Computed values

compound, space group, case, method, remark, calculated E_gap [eV], experiment
Co5MoPt6, Immm, "(001) surface, 5.7 Å thick film", PBEsol+DMFT, -, 0.00, -
Fe8Zn, I4/mmm, -, r2SCAN+rVV10, -, 0.00, -
Ti2CoZn, P4/mmm, "(110) surface, 6.3 Å film", SOGGA, -, 0.00, -
SrNiH6, R-3m, "(11-20) surface, 9.3 Å film", HSE06, -, 3.10, -
GeNi2Sr, R-3m, "(11-20) surface, 8.2 Å thick film", HSE06, -, 0.00, -
ordered Mg0.5Hg0.5S, -, "(010) film, ~9 Å thick, indexed on the ordered crystal's axes, outermost Hg replaced by Cd", HISS+SOC, -, 2.78, -
Al5HfRh6, Cmmm, "(010) surface, 18.9 Å thick film", HSE06, -, 0.00, -
AgSTeY, P21, -, HSE06, -, 1.52, -
FeGeMn, Cmcm, -, PBEsol, -, 0.00, -
AlIn2MnS8Zn2, C2/m, -, PBEsol+DMFT, -, 0.00, -
ordered Si0.5Sn0.5, I213, "(001) surface, film thickness: 7.1 Å, termination: H", HSEsol, -, 0.65, -
Br6Cu2Te, R-3, "sheet, 2 monolayers", HISS, -, 2.91, -
ordered Sr0.8Ca0.2O, I4/m, -, HSE06, -, 4.89, -
Li2N2Ti, P-3m1, "(11-20) surface, 7.6 Å thick film", GW (G₀W₀@r2SCAN), -, 2.56, -
ordered GeS0.25Se0.75, Cmc21, "sheet, thickness 1 layer", rev-vdW-DF2, -, 1.22, "GeS0.25Se0.75 (alloy, Pnma): band gap 1.27 eV (nanostructure, diffuse reflectance)"
Mg3Y3Pt2Al, P-62m, "(10-10) surface, 12.9 Å film", HISS+SOC, -, 0.00, -
vanadium(III) chloride, C2/m, "sheet, thickness 1 layer", HSE06+D3(BJ), doubtful, 2.58, "VCl3 (R-3): band gap 2.08 eV (film, 1 layer, 4.3 K, scanning tunnelling spectroscopy)"
Bi2S2Se, Immm, -, LDA, -, 0.56, -
CaCo3MgO8, Cm, -, HSE06, -, 1.14, -
ordered K0.5Li0.5CuCl2, I222, "(001) surface, 12.0 Å thick film", PBEsol, -, 2.41, -
V4ZnC2S, P-6m2, "(11-20) surface, 6.0 Å film", HSE06, -, 0.00, -
EuFeO3, Pnma, "(100) surface, 5.3 Å thick film", HSE06, "not the ground state; doubtful: the cells may be in different spin or electronic states, so their differences needn't come from the stated change", 0.74, "EuFeO3 (Pnma): band gap 2.31 eV (nanostructure, diffuse reflectance)"
AlCTa2, R3m, "(11-20) surface, 9.2 Å thick film", r2SCAN+D3(BJ)-ATM+SOC, -, 0.00, "bulk AlCTa2 (211 MAX phase, P63/mmc): band gap 0 eV (a metal, no gap)"
InAl3As3Sb, Cm, "(010) surface, 10.4 Å film", mBEEF, -, 1.20, -